Within DFT (r2SCAN), Ga2In2PSb3 (R-3m, #166) (remark: doubtful) is found to have a N(E) within ~0.2 eV of E_F of 0.493 states/eV per atom.
SnGe5SeTe5 (Cm, #8) was studied in DFT-PBEsol (remark: doubtful), where its conduction-band effective mass equals 0.20 mₑ.
Within SevenNet-l3i5 (machine-learned potential), Al2In3As2Sb3 (R3m, #160) is found to have a formation energy of -0.17 eV per atom.
Zn4CoNb5 (P4/mmm, #123) was studied in hybrid DFT (HSE06), where its mean atomic volume equals 15.8 Å³ per atom.
Within PBE0, BiAgBa (P6_3/mmc, #194) (-1.5% biaxial strain in the (11-20) plane) (remark: doubtful: the k-points may have missed a band edge, or a crossing of bands) is found to have a calculated electronic band gap of 0.50 eV.
Within DFT (LDA), Co12Ag3Pd (P-6m2) (on the lattice of Co12Cu3Pd) is found to have a total magnetic moment per atom of 1.10 μB per atom.
Within DFT (r2SCAN), Pd9Fe2Mg (P4/mmm, #123) is found to have a unit-cell parameter a of 3.888 Å, a unit cell dimension c of 11.62 Å, a density of 10.34 g/cm³ and an average distance from each atom to its closest neighbor of 2.704 Å.
Au2Ag4Pd3Mn2 (C2/m, #12) (spins ferromagnetic) was studied in SCAN+rVV10, where its calculated electronic band gap equals 0.00 eV.
Within MVS, PtHf3S4Te4 (P2/m, #10) (+3% biaxial strain in the (100) plane, other dimensions held) is found to have a N(E) within ~0.4 eV of E_F of 0.206 states/eV per atom.
Within DFT (r2SCAN), Mo6Nb5Ta (Immm, #71) (-3% biaxial strain in the (100) plane) is found to have a N(E) within ~0.4 eV of E_F of 0.641 states/eV per atom, a strain energy per atom of 32.45 meV atom⁻¹ and a mean biaxial stress (tension positive) of -10.84 GPa.
Zn3SiSe2F6 (P-3m1) was studied in HSE06+D3, where its density equals 4.041 g/cm³, its average distance from each atom to its closest neighbor equals 1.950 Å, its unit-cell parameter a equals 7.246 Å, its unit cell dimension c equals 4.483 Å and its ⟨d_NN⟩ (Se site, 3-fold coordination) equals 2.304 Å.
Within PET-OMat-S (machine-learned potential), Sr6SbP5 (P31m) is found to have a min. optical phonon freq. at Γ (imag. as negative) of 75.07 1/cm.
Within PET-OMat-S (machine-learned potential), h-tungsten trioxide (P6/mmm, #191) is found to have a mean atomic volume of 15.7 Å³ per atom. When it is measured, the volume is 14.99 Å³/atom (diffraction).
Ti2HfInN4 (P2/m, #10) was studied in DFT (r2SCAN), where its mean atomic volume equals 10.9 Å³ per atom.
Sb4TeSe3Cl4 (P3m1, #156) was studied in r2SCAN+D3(BJ), where its mean atomic volume equals 29.4 Å³ per atom.
AgRuF6 (P-31c, #163) was studied in PBEsol+DMFT, where its largest long-lived d-shell local moment in the paramagnetic state equals 2.701 μ_B and its largest instantaneous d-electron local moment equals 2.899 μ_B.
Within evGW0@r2SCAN, AlGaInSb3 (Cm, #8) (-3% uniaxial strain along [001]) (remark: doubtful: the k-mesh, or the interpolation on it, may be too coarse) is found to have a calculated minimum direct band gap of 1.155 eV.
Within hybrid DFT (HSE06), Al5RhTi2 (C2/m, #12) is found to have a N(E) within ~0.2 eV of E_F of 0.374 states/eV per atom, a Voigt–Reuss–Hill shear modulus of 65.99 GPa, a Young's modulus (Voigt–Reuss–Hill average) of 169.3 GPa, a ν_H of 0.283, a v_L (polycrystal) of 6.953 km/s and an aggregate shear-wave velocity V_S of 3.826 km/s.
Within r2SCAN+rVV10, C22H8S6 (P-1, #2) (at 1 GPa) is found to have a calculated minimum direct band gap of 1.123 eV.
Hf5Ta4 (P-3m1, #164) was studied in DFT-PBEsol, where its N(E) within ~0.2 eV of E_F equals 1.318 states/eV per atom, its Voigt–Reuss–Hill shear modulus equals 41.91 GPa, its Young's modulus (Voigt–Reuss–Hill average) equals 114.1 GPa, its single-crystal elastic constant C11 equals 207.5 GPa, its single-crystal elastic constant C12 equals 126.4 GPa and its single-crystal elastic constant C13 equals 85.46 GPa.
InPd4Mn3 (I4/mmm, #139) was studied in BEEF-vdW (remark: not the ground state; doubtful: it relaxed to a cell whose proportions differ from the given one's by over 8%), where its mean atomic volume equals 16.3 Å³ per atom.
Within DFT (r2SCAN), SnCu5Mg (P4/mmm, #123) is found to have a density of 7.421 g/cm³, an average distance from each atom to its closest neighbor of 2.561 Å, a unit-cell parameter a of 3.583 Å, a unit cell dimension c of 8.031 Å and a d_avg (Cu site to first-shell neighbours) of 2.621 Å.
Within hybrid DFT (HSE06), Hf3Ta3GeSi2 (P-62m) is found to have a N(E) within ~0.2 eV of E_F of 0.732 states/eV per atom.
Within hybrid DFT (HSE06), rock-salt scandium phosphide (Fm-3m, #225) (remark: doubtful: it includes the strain energy of another functional's geometry) is found to have a formation energy of -1.69 eV per atom. In experiments on ScP (Fm-3m), the formation enthalpy is -343 kJ/mol (298 K, Knudsen effusion at 1767-2209 K).